According to r²SCAN+rVV10, C14H12Br2O6Zn [C2/c, No. 15] has a volume per atom of 11 Å³/atom.
According to r²SCAN+U shifted to the HSE06 gap, Sc2HfVO6 [R3] has a long-wavelength refractive index of 2.11, an electronic contribution to the dielectric constant of 4.47, an optical constant n at 589 nm of 2.20, a static electronic birefringence of 0.060, a double refraction for 589 nm light of 0.075 and an Abbe coefficient of 13.
According to r2SCAN, NaSrB12 (sodium strontium boride) [Fm-3m, No. 225] has a boron 2p occupation number per atom of 2.5 and an occupied B 2p band centre relative to E_F of -3.76 eV.
According to r2SCAN, La5Pb3S (lanthanum lead sulfide) [P63/mcm, No. 193] has a magnetization of 0.037 T and an electron spin polarisation at ε_F of 58 %.
According to r2SCAN, Zr2CuAs4 (zirconium copper arsenide) [P-4m2, No. 115] has a ⟨q_Bader⟩(Zr) of 1.72 e, a ⟨q_Bader⟩(Cu) of 0.05 e and a ⟨q_Bader⟩(As) of -0.87 e.
According to r2SCAN, intermetallic In2Ga3Sn2 [P-1, No. 2] has a ⟨q_Bader⟩(In) of 0.22 e, a ⟨q_Bader⟩(Ga) of -0.15 e and a ⟨q_Bader⟩(Sn) of 0.01 e.
At the r2SCAN level, Zr2CoP (zirconium cobalt phosphide) [Amm2, No. 38] shows an electronic DOS at the Fermi energy of 0.61 per eV per atom.
At the r2SCAN level, the 193Ir Mössbauer spectrum of Cr2IrB2 (chromium iridium boride) [Immm, No. 71] shows an iridium isomer shift referenced to metallic iridium of 1.10 mm/s.
According to r2SCAN, Zr3IrPtAuZn3 [P-6] has a modulus of elasticity in shear of 58.1 GPa, an E of 155 GPa, a Poisson's ratio ν of 0.33, a crystal density of 11.1 g/cm3, a bulk modulus −V(∂P/∂V) of 151 GPa and an elastic anisotropy index Aᵁ of 0.48.
According to r2SCAN, Ba3In2OsO9 (barium indium osmium oxide) [Immm, No. 71] has a magnetization of 0.11 T and an electron spin polarisation at ε_F of 100 %.
At the r2SCAN level, intermetallic In12GaBi3 [P4/mmm, No. 123] shows an imaginary part of the interband dielectric function at 0.5 eV of 201, an imaginary part of the interband dielectric function at 0.75 eV of 115, an imaginary part of the interband dielectric function at 1 eV of 68, an imaginary part of the interband dielectric function at 1.25 eV of 48, an imaginary part of the interband dielectric function at 1.5 eV of 34 and an imaginary part of the interband dielectric function at 2 eV of 20.
According to r2SCAN, intermetallic MnPt4Al3 [R-3m, No. 166] has a spectral width of the hyperbolic regime of 0.00 eV and a ⟨ε_2^inter⟩ (800–2500 nm) of 39.
At the HSE06 level, Ho4OsBr4 (holmium osmium bromide) [C2/c, No. 15] (remark: 4f levels left out) shows a calculated minimum direct band gap of 1.31 eV, a calculated band gap with SOC of 1.14 eV and a calculated lowest direct bandgap including spin-orbit interaction of 1.17 eV.
According to r2SCAN, zincblende BeS has a bulk modulus K of 97 GPa. Experiment gives it a bulk modulus of 105 GPa.
At the r2SCAN level, Na3Np2TaN6 (sodium neptunium tantalum nitride) [C2/m, No. 12] shows a m_e* of 1.20 mₑ.
At the r²SCAN+U+rVV10 level, CrTlGe2Cl8 [P-3, No. 147] shows an absolute difference between majority- and minority-spin VBM energies of 0.17 eV and an onset of opposite-spin states above the bottom of the conduction band of 0.87 eV.
According to r2SCAN, TiNbB4 (titanium niobium boride) [Immm, No. 71] has a bulk modulus K of 280 GPa.
According to r2SCAN, SD-Li2PO2N has a phosphorus 3p occupation number per atom of 1.2, a centroid of the occupied P 3p PDOS (E_VBM = 0) of -5.65 eV, an oxygen 2p occupation number per atom of 5.2, a centroid of the occupied O 2p PDOS (E_VBM = 0) of -3.10 eV, a nitrogen 2p occupation number per atom of 4.6 and a centroid of the occupied N 2p PDOS (E_VBM = 0) of -2.62 eV.
At the r2SCAN level, intermetallic Co4Ni4Ir [I4/mmm, No. 139] shows a cobalt 3d occupation number per atom of 7.7, an occupied Co 3d band centre relative to E_F of -2.94 eV, a nickel 3d occupation number per atom of 8.8, an occupied Ni 3d band centre relative to E_F of -2.25 eV, an iridium 5d occupation number per atom of 8.1 and an occupied Ir 5d band centre relative to E_F of -3.50 eV.
According to r2SCAN, NaAsTeO6 [P-31c, No. 163] has a ⟨q_Bader⟩(Na) of 0.91 e, a ⟨q_Bader⟩(As) of 2.85 e, a ⟨q_Bader⟩(Te) of 3.41 e and a ⟨q_Bader⟩(O) of -1.19 e.
According to r2SCAN, InAl2N3 (indium aluminum nitride) [Cmc21, No. 36] has an E above hull of 8 meV per atom, a cohesive energy E_c of 5.10 eV per atom and a crystal density of 4.92 g/cm3.
At the r2SCAN level, intermetallic ScMn2Pt9 [P4/mmm, No. 123] shows an elastic stiffness constant C11 of 312 GPa, an elastic stiffness constant C12 of 180 GPa, an elastic stiffness constant C13 of 179 GPa, an elastic stiffness constant C33 of 313 GPa, an elastic stiffness constant C44 of 111 GPa and an elastic stiffness constant C66 of 113 GPa.
According to r²SCAN+rVV10, CoRh2Te6 (cobalt rhodium telluride) [C2/m, No. 12] has an avg. Bader vol. (Co) of 12.2 Å3, an avg. Bader vol. (Rh) of 17.7 Å3 and an avg. Bader vol. (Te) of 27.4 Å3.
According to r2SCAN, intermetallic HfTa3Fe8 [R3m, No. 160] has an E_form of -0.1 eV per atom.